HgGa<sub>2</sub>S<sub>4</sub> [Fmm2, no. 42]
functional: PW91
calculated band gap: 1.45 eV
experimental value: HgGa2S4 (phase not stated): band gap 2.84 eV (direct)

W3MoS2Se6 [P3m1], -1.2% uniaxial strain along [11-20]
functional: optB88-vdW
calculated band gap: 0.64 eV

KCu2TaSe4 [Ama2], +2% biaxial strain in the (010) plane
functional: PBEsol
calculated band gap: 1.68 eV

Ge2Si3 [Imm2]
functional: r2SCAN
calculated band gap: 0.61 eV

Ga2AlAs3 [P-4m2], +3% biaxial strain in the (110) plane
functional: TPSS
calculated band gap: 0.59 eV

zinc-blende CuCl [F-43m, no. 216], uniaxially strained by +2% along [001]
functional: HSE06
calculated band gap: 2.43 eV
experimental value: unstrained CuCl (F-43m): band gap 3.4 eV (direct)

InGaO<sub>3</sub> [R3c, no. 161], ε<sub>biax</sub> = +1.6% in the (0001) plane
functional: GW (G0W0@PBE)
calculated band gap: 2.82 eV
experimental value: unstrained InGaO3 (β-Ga2O3 type, C2/m): band gap 3.3 eV (approximate)

TaTiS<sub>2</sub>Se<sub>2</sub> [C2/m, no. 12], ε<sub>biax</sub> = +0.75% in the (100) plane
functional: PBE+D3(BJ)
calculated band gap: 0.00 eV

NbWMoSi6 [Fmm2], +2.4% biaxial strain in the (001) plane
functional: revTPSS
calculated band gap: 0.00 eV

Al3P2As [P3m1]
functional: PBEsol
calculated band gap: 1.22 eV

MgGeO<sub>2</sub> [P4mm, no. 99]
functional: GLLB-SC
calculated band gap: 3.15 eV

SrMgS2 [R-3m], +1% uniaxial strain along [11-20]
functional: HSE06@PBE
calculated band gap: 3.71 eV

HfWTi<sub>2</sub>Si<sub>4</sub> [Pm, no. 6], ε<sub>biax</sub> = +3% in the (010) plane
functional: rSCAN
calculated band gap: 0.00 eV

kyanite (Al2SiO5) [P-1], at 3 GPa
functional: HSEsol
calculated band gap: 7.78 eV
experimental value: Al2SiO5 (kyanite, P-1) at ambient pressure: band gap 9.4 eV (300 K, normal-incidence specular reflectance)

cerussite (PbCO<sub>3</sub>) [Pnma, no. 62], ε<sub>biax</sub> = +2% in the (001) plane
functional: PBE
calculated band gap: 3.38 eV
experimental value: unstrained PbCO3 (Pnma): band gap 4.4 eV

SbSI [Pnma, no. 62]
functional: HSE06
calculated band gap: 2.18 eV
experimental value: band gap 1.89 eV (paraelectric orthorhombic Pnma, single crystal, 300 K, optical absorption spectroscopy)